First-principles data

C6Cl6 (P21/c); LDA (remark: doubtful: it includes the strain energy of another functional's geometry); formation energy from the elements: -0.14 eV per atom; vs measured: formation enthalpy -127.6 kJ/mol (298 K, quoted from CRC Handbook)
ordered Hf₃Ge₀.₅Si₀.₅ (Pm3̄); r2SCAN+rVV10 (remark: doubtful: it includes the strain energy of another functional's geometry); formation energy from the elements: -0.25 eV per atom